Computed values

Q: What does LDA give for Heusler MnNi2Sb (space group Fm-3m) (+2% uniaxial strain parallel to [001])?
A: The net magnetic moment μ is 0.9 μ_B/atom.
When unstrained MnNi2Sb (Fm-3m) is measured, the saturation moment per atom is 0.925 μB (low-temperature magnetization).

Q: What does PBEsol give for K2PtF6 (space group P-3m1) (remark: without LO-TO splitting)?
A: The highest-frequency Γ mode without LO–TO splitting is 586 1/cm.

Task: estimate the PBEsol result for KLaZrSnO6 (space group P-42c).
Answer: volume per atom 13 Å³/atom

Q: What does GW (G0W0@HSE06) give for orthorhombic BaInGaO4 (space group Imma)?
A: The computed E_g (direct) is 3.680 eV.

Q: What does r2SCAN give for hexagonal MnNbGaC (space group P-6m2)?
A: The formation enthalpy is -0.4 eV per atom.

Q: What does r2SCAN give for rhombohedral Ag3AsO4 (space group R3c) (-0.5% uniaxial strain parallel to [11-20])?
A: The strain energy per atom is 0.047 meV per atom and the uniaxial stress (tension positive) is -0.137 GPa.

Q: What does AM05 give for cubic RhIn2 (space group Fm-3m)?
A: The volume per atom is 21 Å³/atom.

Q: What does PET-OMat-S (machine-learned potential) give for trigonal CoIrF6 (space group P-3)?
A: The bulk modulus B is 32 GPa.

Task: estimate the MACE-MPA-0 (machine-learned potential) result for tetragonal Mn5Ir4 (space group I4/mmm) (remark: not the ground state).
Answer: volume per atom 13 Å³/atom

Q: What does rev-vdW-DF2 give for orthorhombic Zr2BC (space group Cmcm)?
A: The DOS within ~0.2 eV of E_F is 0.357 states/eV per atom.

Task: estimate the CHGNet 0.3.0 (machine-learned potential) result for rhombohedral ordered GaAs0.4Sb0.6 (space group R3m).
Answer: volume per atom 27 Å³/atom

Q: What does r²SCAN+rVV10 give for hexagonal Mn6ZnGe (space group P-6m2)?
A: The DOS within ~0.2 eV of E_F is 0.897 states/eV per atom, the spin polarisation near the Fermi level is -51.66 % and the largest on-site spin moment is 3.710 μB.